formula	space group	case	functional	remark	result	measured
Ta2NbW2Mo4	C2/m	-	GGA-PBEsol	-	computed bandgap energy 0.0 eV	-
tetragonal Ce<sub>2</sub>Ir<sub>3</sub>PdSi<sub>4</sub>	P-4m2	-	LDA+U+SOC	-	electronic density of states near the Fermi level (within about 0.2 eV) 1.216 states/eV per atom; highest spin magnetic moment among all atomic sites 0.028 Bohr magnetons	-
tetragonal yttrium dicarbide	-	-	r²SCAN	-	lattice parameter a 3.676 Å; lattice constant c 6.185 Å; ρ<sub>calc</sub> 4.488 g cm⁻³; mean nearest-neighbour (NN) spacing 1.677 Å; minimum first-shell distance around Y 2.446 Å; maximum distance from Y to its first-shell neighbors 2.678 Å	a = 3.663, c = 6.171 Å (tetragonal), density = 4.528 g/cm³ (CaC2 type)
tetragonal Au<sub>6</sub>InSb	I4/mmm	-	HISS	-	volume per atom 19 Å³ per atom	-
triclinic BaO<sub>12</sub>Sc<sub>2</sub>Te<sub>4</sub>	P-1	uniaxial [100] strain of -1.2%	HSE06	-	computed bandgap energy 4.7 eV	-
tetragonal Ba<sub>2</sub>OsP<sub>2</sub>	I4/mmm	at a pressure of 2 GPa	GGA-PBEsol	-	highest spin magnetic moment among all atomic sites 0.260 Bohr magnetons	-
trigonal AuInNi<sub>8</sub>Sn<sub>2</sub>	P3m1	-	GGA-PBEsol	-	volume per atom 13 Å³ per atom	-
trigonal F<sub>6</sub>MnNa<sub>2</sub>	P-31m	without spin polarization	r²SCAN+rVV10	-	total energy relative to the ferromagnetically initialized calculation 3021 meV per Mn atom	-
monoclinic Ca<sub>2</sub>CuGe<sub>2</sub>	C2/m	uniaxial [100] strain of +1%	PET-OMat-S (machine-learned potential)	-	E<sub>strain</sub> 0.523 meV per atom; longitudinal stress in uniaxial tension (+) or compression (−) 0.772 GPa	-
K2ZrTaO6	Fm-3m	+1.5% biaxial strain in the (001) plane	r²SCAN	-	electronic density of states near the Fermi level (within about 0.2 eV) 0.536 states/eV per atom; E<sub>strain</sub> 7.558 meV per atom; avg. in-plane stress (+ = tension) 5.651 GPa	-
trigonal Cs<sub>2</sub>F<sub>6</sub>Tc	P-3m1	-	revTPSS	doubtful: the average over energy may be far from the value at the Fermi level itself, and can even change the other way	electronic density of states near the Fermi level (within about 0.2 eV) 1.822 states/eV per atom	-
orthorhombic Al<sub>4</sub>As<sub>7</sub>B<sub>3</sub>	Imm2	-	HSE06	-	computed minimum vertical band gap 1.496 eV	-
tetragonal Fe<sub>2</sub>Ta<sub>3</sub>W	P4/mmm	-	PBEsol+DMFT	-	computed bandgap energy 0.0 eV	-
rhombohedral Ba<sub>2</sub>BiO<sub>6</sub>Ta	R-3	-	GGA-PBEsol	-	ρ<sub>calc</sub> 8.082 g cm⁻³; mean nearest-neighbour (NN) spacing 2.171 Å; lattice parameter a 6.084 Å; lattice constant c 14.62 Å; shortest interatomic distance involving Bi 2.336 Å	-
orthorhombic Al<sub>8</sub>Cu<sub>3</sub>Ru	C222	ε<sub>biax</sub> = +3.6% in the (010) plane, all other strains zero	LDA	-	electronic density of states near the Fermi level (within about 0.4 eV) 0.430 states/eV per atom	-
PtNi	R-3m	no spin	r²SCAN	-	computed bandgap energy 0.0 eV	Pt0.5Ni0.5 (alloy, disordered fcc, Fm-3m): band gap = 0 eV (a metal, no gap)
orthorhombic BeMg<sub>3</sub>Se<sub>2</sub>Te<sub>2</sub>	Pmm2	-	GGA-PBEsol	-	Voigt–Reuss–Hill shear modulus 16.02 GPa; VRH-averaged elastic modulus E 43.16 GPa; Poisson's ratio (Hill) 0.347; longitudinal wave velocity of the polycrystalline aggregate 4.221 km/s; polycrystalline transverse sound velocity 2.045 km/s	-
tetragonal Al<sub>7</sub>N<sub>2</sub>P<sub>5</sub>	I-4m2	fixed Ga<sub>7</sub>N<sub>2</sub>P<sub>5</sub> cell	HSE06	-	computed bandgap energy 1.7 eV	-
triclinic Cl<sub>7</sub>FeTe	P1	at a pressure of 2 GPa	r²SCAN	-	total magnetic moment per atom 0.6 μ_B/atom	-
tetragonal Bi<sub>2</sub>Sc<sub>2</sub>SeTe	P4mm	biaxially strained by +1% in the (100) plane	PET-OMAD-S (machine-learned potential)	-	volume per atom 26 Å³ per atom	-
trigonal NbS<sub>6</sub>Se<sub>4</sub>Sn<sub>4</sub>	P3m1	+1.2% [11-20]/[1-100] shear strain	r²SCAN+D3(BJ)	-	electronic density of states near the Fermi level (within about 0.4 eV) 0.170 states/eV per atom; E<sub>strain</sub> 0.519 meV per atom; τ 0.591 GPa	-
orthorhombic Au<sub>2</sub>SSe<sub>2</sub>Si	Cmc2<sub>1</sub>	-	MACE-MPA-0 (machine-learned potential)	doubtful: it relaxed to a cell whose proportions differ from the given one's by over 8%; without LO-TO splitting	top zone-centre optical mode 445 cm^-1	-
orthorhombic CdMnOS	Pmmn	up-up-down-down magnetic structure	GGA-PBEsol	-	electronic density of states near the Fermi level (within about 0.4 eV) 0.406 states/eV per atom; highest spin magnetic moment among all atomic sites 3.853 Bohr magnetons; energy relative to the ferromagnetically initialized state 2.883 meV per Mn atom	-
monoclinic Bi<sub>3</sub>O<sub>16</sub>SbV<sub>4</sub>	P2	ε<sub>biax</sub> = +1.6% in the (100) plane, all other strains zero	HSE06	-	computed bandgap energy 3.1 eV	-
K2CaPbBr6	Fm-3m	-	r²SCAN	-	direction-averaged hole mass m<sub>h</sub> (harmonic mean) 1.120 mₑ; median optical transition energy E<sub>med</sub> 7.476 eV	-
ScNi6Zn	P-6m2	-	r²SCAN	-	total magnetic moment per atom 0.2 μ_B/atom	-
Mo2Cr2C3	C2/m	+1.5% uniaxial strain along [010], other dimensions held	r²SCAN	-	mean nearest-neighbour (NN) spacing 1.999 Å; minimum first-shell distance around C 1.956 Å; maximum distance from C to its first-shell neighbors 2.199 Å	-
cubic AlCoRu<sub>6</sub>	Pm-3	-	r²SCAN	-	electronic density of states near the Fermi level (within about 0.2 eV) 1.148 states/eV per atom; DOS spin polarization near E<sub>F</sub> -0.77 %; highest spin magnetic moment among all atomic sites 1.997 Bohr magnetons	-
orthorhombic hafnium titanate (HfTiO<sub>4</sub>)	Pmmn	-	AM05	doubtful: it includes the strain energy of another functional's geometry	formation enthalpy -3.2 eV/atom	HfTiO4 (orthorhombic alpha-PbO2 type, disordered, Pbcn): formation enthalpy = -2034 kJ/mol (powder, 298 K, oxide-melt solution calorimetry with tabulated oxide enthalpies)
orthorhombic Al<sub>5</sub>As<sub>2</sub>N<sub>2</sub>P	Imm2	-	GGA-PBEsol	-	volume per atom 16 Å³ per atom	-
orthorhombic CoCuLa<sub>2</sub>Si<sub>4</sub>	Amm2	-	MACE-MPA-0 (machine-learned potential)	-	volume per atom 18 Å³ per atom	-
monoclinic CdHg<sub>3</sub>Mg<sub>4</sub>S<sub>2</sub>Se<sub>6</sub>	Cm	uniaxial [010] strain of -2%	HSE06	-	maximum distance from S to its first-shell neighbors 2.591 Å; average transverse strain 0.679 %	-